Co3NiAs4HTe4 in No. 1, spin-unpolarized / r²SCAN / volume per atom 17.3 Å³/atom
ZnSe (zinc selenide) in No. 55 / r²SCAN+rVV10 / volume per atom 22.7 Å³/atom; vs expt.: ZnSe (F-43m): volume = 22.76 Å³/atom (diffraction)
Ga4Cd6Cu3LiS14 in No. 5 / r²SCAN / density 4.39 g/cm3 / energy above the convex hull of competing phases 60 meV/atom / E_coh 3.34 eV per atom
WMgPbCaO6 in No. 4 / HSE / calculated direct gap Eg^dir 3.81 eV
WTa35N18 in No. 8 / GGA-PBEsol / magnetization M 0.00 μB/atom
AlGaZn4As2Se4 in No. 25 / r²SCAN / E_f -0.72 eV per atom
Ni3Mg10O16 in No. 59 / HSE / volume per atom 9.8 Å³/atom
Ba6Ge14OsSi9O54 in No. 6 / a learned potential, harmonic, on a structure that the potential relaxed and DFT didn't / MLIP-predicted lowest ω_opt(Γ) (< 0 if imaginary) -165 cm⁻¹ / highest Γ-point phonon frequency without LO-TO splitting (machine-learning potential) 1108 cm⁻¹ / MLIP-predicted frequency of the softest cell-doubling mode (negative for an unstable mode) -165 cm⁻¹ / largest imaginary phonon frequency from a machine-learning potential (given as negative, 0 if none) -165 cm⁻¹ / maximum phonon frequency (machine-learning potential) 1151 cm⁻¹
LiInHfZrS6 in C2/c / r²SCAN+rVV10 / volume per atom 22.1 Å³/atom
ZnRb2SiH6 in No. 186 / a fit to the RPA's screening (on r²SCAN's bands) / range-separation parameter 1.11 Å⁻¹
wulfenite (lead molybdate) / r²SCAN+U / magnetization M 0.00 μB/atom
RhTe2 (rhodium ditelluride) in No. 62 / r²SCAN+rVV10 / density 8.32 g/cm3 / energy above the convex hull of competing phases 27 meV/atom / E_coh 4.06 eV per atom / DOS at the Fermi level 0.37 per eV per atom; vs expt.: RhTe2 (pyrite, Pa-3): density = 8.84 g/cm³ (polycrystal)
Ca15ScBO48Se15(1-11) slab in No. 1 / r²SCAN / surface energy per unit area 0.58 J m-2
Pt2Ge(116) slab in No. 139 / r²SCAN / vacuum work function 5.05 eV
DyCuO2 in P63/mmc / HSE (remark: 4f levels left out) / calculated bandgap energy 3.94 eV
Hf4Bi4Ba3K5O24 in No. 215 / r²SCAN / E_f -2.35 eV per atom
Ga2RhNiLa in No. 129 / r²SCAN / magnetization M 0.00 μB/atom
chalcopyrite ZnSiAs2 in I-42d / HSE06+D3 / calculated direct gap Eg^dir 1.70 eV / density 4.86 g/cm3; vs expt.: smallest direct gap = 2.13 eV (chalcopyrite, 298 K), density = 4.7 g/cm³ (chalcopyrite)
HgTiO3 in P-1 / HSE / calculated direct gap Eg^dir 3.26 eV / calculated E_gap with SO coupling 3.24 eV
Sr3LaZr4AsO11 in P21, (010) surface / r²SCAN / surface energy per unit area 1.26 J m-2
WNb4CN4 in No. 5 / r²SCAN / shear modulus 235 GPa / Young's modulus of elasticity 574 GPa
TiPt5Si in P4/mmm / GGA-PBEsol / volume per atom 15.0 Å³/atom
Cu4BiAsI4 in No. 160 / HSE06+D3 / volume per atom 25.8 Å³/atom
CaCu2TiO4 in P2/c / a learned potential, on a structure that the potential relaxed and DFT didn't / volume after relaxation with a machine-learning interatomic potential instead of DFT 12.99 Å³/atom / E_f (MLIP energy and geometry, not DFT-relaxed) -2.302 eV per atom / MLIP energy above competing phases (MLIP-relaxed structure, no DFT relaxation) 62 meV/atom